Computed values

DFT-LDA run on LaIr3 in R-3m finished: DOS within ~0.4 eV of EF = 0.883 states/eV per atom
DFT (PBE) run on RuCoNi2Ge4 in Pm, +1.5% biaxial strain in the (001) plane finished: DOS within ~0.4 eV of EF = 0.448 states/eV per atom
DFT (PBEsol) run on MnB2 in P6/mmm, -0.8% biaxial strain in the (0001) plane finished: DOS within ~0.4 eV of EF = 0.265 states/eV per atom, largest local magnetic moment (spin contribution) = 2.091 Bohr magnetons, elastic strain energy = 1.962 meV/atom, direction-averaged in-plane stress σip (positive for tension) = -5.101 GPa [measured: unstrained MnB2 (P6/mmm): ordered moment 2.6 μB (powder, for Mn, neutron diffraction)]
r2SCAN meta-GGA run on MnHfSi in Cmcm finished: DOS within ~0.4 eV of EF = 0.571 states/eV per atom, spin polarisation in the vicinity of the Fermi level = -28.96 %, largest local magnetic moment (spin contribution) = 2.561 Bohr magnetons
DFT (PBE) run on WMo2VSe8 in Pm finished: DOS within ~0.4 eV of EF = 0.383 states/eV per atom
PW91 run on Rb4Au7Sn2 in R-3m finished: DOS within ~0.4 eV of EF = 0.264 states/eV per atom
DFT (PBE) run on Pd4PbSi in Pmmn, on the lattice of Pd4GeSi finished: DOS within ~0.4 eV of EF = 0.416 states/eV per atom
DFT (PBE) run on ordered TiPdGe0.5Si0.5 in Pmn21, on the lattice of Ti2Ni2GeSi (remark: doubtful: the average over energy may be far from the value at the Fermi level itself, and can even change the other way) finished: DOS within ~0.4 eV of EF = 0.384 states/eV per atom